{"formula": "CdMgTe2", "sg": "P3m1", "case": "+3% shear strain between [1-100] and [0001]", "xc": "SevenNet-0 (machine-learned potential)", "energy relative to the unstrained structure [meV per atom]": 0.958, "shearing stress (τ) [GPa]": 0.288}
{"formula": "ReTaSi", "sg": "Ima2", "case": "+1.5% biaxial strain in the (100) plane, other dimensions held", "xc": "r2SCAN", "calculated band gap [eV]": 0.00, "experiment": "unstrained ReTaSi (Ima2): band gap = 0 eV (a metal, no gap)"}
{"formula": "Li2PtH4", "sg": "I4/mmm", "xc": "r2SCAN", "orientationally averaged effective hole mass (harmonic average) [mₑ]": 1.257}
{"formula": "Cd4SeSTe2", "sg": "P4/mmm", "xc": "r2SCAN", "remark": "doubtful", "DOS within ~0.2 eV of EF [states/eV per atom]": 0.170}
{"formula": "Ta2S5", "sg": "I4/mmm", "xc": "PET-OMAD-S (machine-learned potential)", "formation enthalpy [eV/atom]": -0.49}
{"formula": "AsTaTe4", "sg": "Cmmm", "case": "at 0.5 GPa", "xc": "PBE", "DOS within ~0.2 eV of EF [states/eV per atom]": 0.401}
{"formula": "Sc3LuO6", "sg": "R3", "xc": "PBE", "ρ_calc [g/cm³]": 5.525, "mean NN distance [Å]": 2.080, "lattice constant a [Å]": 5.417, "c [Å]": 14.40, "average nearest-neighbor distance at the 6-coordinate Lu site [Å]": 2.219}
{"formula": "TaBiBa2O6", "sg": "P4/mmm", "case": "at 8 GPa", "xc": "TPSS", "remark": "doubtful", "DOS within ~0.2 eV of EF [states/eV per atom]": 0.111}